Computed values

Calculations on Ti6AgSb2 [P-62m] with PET-OMAD-S (machine-learned potential) yield a V/N of 18 Å^3/atom.

Calculations on Sc3Pb2 [R-3m] with r2SCAN-L yield a V/N of 27 Å^3/atom.

Calculations on Sr2CuAuO4 [P4/mmm] with PBEsol yield a V/N of 15 Å^3/atom.

With HSE06, we obtain for GeSi8C [R3m] (at 16 GPa) a V/N of 16 Å^3/atom.

Calculations on La2ZnO4 [I4/mmm] with vdW-DF2 yield a V/N of 16 Å^3/atom.

With r2SCAN, we obtain for NdIr2 [Fd-3m] a V/N of 19 Å^3/atom. Experimentally, it has a volume of 18.33 Å³/atom (diffraction).

Calculations on L12 Fe3Pt [Pm-3m] (+2.4% biaxial strain in the (110) plane) with TM yield a V/N of 13 Å^3/atom. In the lab, unstrained Fe3Pt (Pm-3m) shows a volume of 12.97 Å³/atom (diffraction).

With r2SCAN50, we obtain for LiYPtSi [F-43m] a V/N of 16 Å^3/atom.

Calculations on YCu3Al2 [P6/mmm] with PBEsol yield a V/N of 15 Å^3/atom.

With PBEsol, we obtain for AgTlGeF6 [P312] a V/N of 18 Å^3/atom.

Calculations on SrCaO2 [I41/amd] (-3% uniaxial strain along [110]) with r2SCAN yield a V/N of 15 Å^3/atom.

With SevenNet-0 (machine-learned potential), we obtain for Al3GaPAsSb2 [Amm2] a V/N of 26 Å^3/atom.